First-principles data

PET-OMat-S+D3(BJ) (machine-learned potential) predicts that MgZn3Cd2S2Se4 [Cm] has a cell volume per atom of 23.9 Å^3/atom.
DFT-HSE06 gives Sn6Al2PN [C2/m] a cell volume per atom of 21.9 Å^3/atom.
DFT-r2SCAN predicts that InAl3As4 [Amm2] has a cell volume per atom of 24.2 Å^3/atom.
MACE-MPA-0 (machine-learned potential) predicts that PdAg2Se [Cmcm] has a cell volume per atom of 19.1 Å^3/atom.
WC predicts that WMnFeGa [F-43m] has a cell volume per atom of 12.4 Å^3/atom.
DFT-PBEsol predicts that PbLiSeF [P4/nmm] has a cell volume per atom of 18.7 Å^3/atom.
DFT-PBEsol predicts that hafnon (hafnium silicate) (+0.5% uniaxial strain parallel to [001]) has a cell volume per atom of 10.9 Å^3/atom. As measured, unstrained HfSiO4 (I41/amd) has a volume of 10.73 Å³/atom (diffraction).
GFN1-xTB (tight binding) gives PtPd7 [Cmmm] (+1.5% uniaxial strain parallel to [001]) a cell volume per atom of 16.0 Å^3/atom.
HISS predicts that UNi2P2O10 [P-1] has a cell volume per atom of 12.4 Å^3/atom.
DFT-r2SCAN predicts that Zr3Ni4Si3Ge [Imm2] ((001) in-plane biaxial strain of -3%) has a cell volume per atom of 13.8 Å^3/atom.
PET-MAD-S 1.6 (machine-learned potential) gives ordered In2.5Ga0.5Te4 [I-4] (-1.5% uniaxial strain parallel to [001]) a cell volume per atom of 32.9 Å^3/atom.
vdW-DF predicts that MoPt3 [Pmmm] has a cell volume per atom of 16.1 Å^3/atom.
DFT-PBEsol predicts that Ge2SiN4 [Fd-3m] ((001) in-plane biaxial strain of -2.25%) has a cell volume per atom of 9.1 Å^3/atom.
SOGGA predicts that TiTaMn4 [F-43m] has a cell volume per atom of 12.4 Å^3/atom.
DFT-r2SCAN gives CuAl6 [C2/m] a cell volume per atom of 15.2 Å^3/atom.
PET-MAD-S 1.6 (machine-learned potential) gives Ba2Pt2Pd2P3 [I-4m2] a cell volume per atom of 20.3 Å^3/atom.